Simulation summary

- wurtzite magnesium telluride (space group P6_3mc), (0001) in-plane biaxial strain of -1.2%: DFT-LDA volume 33 Å³ per atom; vs experimental value: unstrained MgTe (P63mc): volume 32.42 Å³/atom (diffraction)